Simulation summary

Q: What does HSE give for the point defect S_I (site 2 of 4) in RaI4 in P-1, triclinic (substitution level 1/24)?
A: The calculated widest gap near the Fermi level is 1.317 eV, the calculated gap between filled and empty levels is 1.024 eV, the net spin moment of the cell is 1 μB and the largest spin moment on one atom is 0.279 μB.

Task: estimate the r2SCAN+rVV10 result for Lu substituting for Zr in K2PbZrTe4 in P2/m (1 in 4).
Answer: calculated widest gap near the Fermi level 0.655 eV and calculated gap between filled and empty levels 0.000 eV

Task: estimate the SCAN result for SrPbTeO6 in P312.
Answer: calculated widest gap near the Fermi level 2.198 eV and calculated gap between filled and empty levels 2.198 eV

Q: What does HSE give for SrRuIrO6 in P312 (remark: doubtful)?
A: The calculated widest gap near the Fermi level is 1.528 eV, the calculated gap between filled and empty levels is 1.528 eV and the largest spin moment on one atom is 1.980 μB.

Task: estimate the CAM-B3LYP result for Cu substituting for Zn (site 1 of 2) in Mg3CdZn2O6 in Pmm2 (1 in 8).
Answer: calculated widest gap near the Fermi level 5.530 eV, calculated gap between filled and empty levels 5.530 eV, net spin moment of the cell 1 μB and largest spin moment on one atom 0.789 μB

Q: What does optB88-vdW give for two-layer pseudowollastonite (CaSiO3) in C2/c?
A: The calculated widest gap near the Fermi level is 4.920 eV and the calculated gap between filled and empty levels is 4.920 eV.

Task: estimate the HSE result for alpha-vanadium pentoxide (remark: doubtful: it relaxed to a cell whose proportions differ from the given one's by over 8%).
Answer: calculated widest gap near the Fermi level 3.659 eV and calculated gap between filled and empty levels 3.659 eV
As measured, it has an optical gap of 2.2 eV (orthorhombic, single crystal, optical absorption edge).

Task: estimate the HSE12s result for the point defect Na_Cu in stannite Cu2CdSnTe4 (substitution level 1/8) (remark: doubtful).
Answer: calculated widest gap near the Fermi level 0.904 eV

Q: What does r²SCAN give for the point defect Si_P in Ba3P2O8 in R-3m, rhombohedral (substitution level 1/8)?
A: The calculated widest gap near the Fermi level is 5.833 eV and the calculated gap between filled and empty levels is 0.000 eV.

Task: estimate the DD-r2SCANH result for the point defect Pt_Ni in ilmenite nickel titanate (substitution level 1/8) (remark: not the ground state; doubtful).
Answer: calculated widest gap near the Fermi level 1.595 eV

Task: estimate the GGA-PBEsol result for Bi substituting for Ta in M-YTaO4 in C2/c (1 in 4) (remark: doubtful).
Answer: calculated widest gap near the Fermi level 2.072 eV
Measurements on undoped YTaO4 (C2/c) find an optical gap of 5.0 eV (single crystal, absorption edge from Tauc plots of polarized transmittance).

Q: What does HSE give for K substituting for Sr in orthorhombic SrSnO3 in Pnma (1 in 8)?
A: The calculated widest gap near the Fermi level is 3.443 eV and the calculated gap between filled and empty levels is 0.000 eV.
Measurements on undoped SrSnO3 (Pnma) find a band gap of 3.9 eV (powder, 295 K, UV-Vis-NIR reflectance).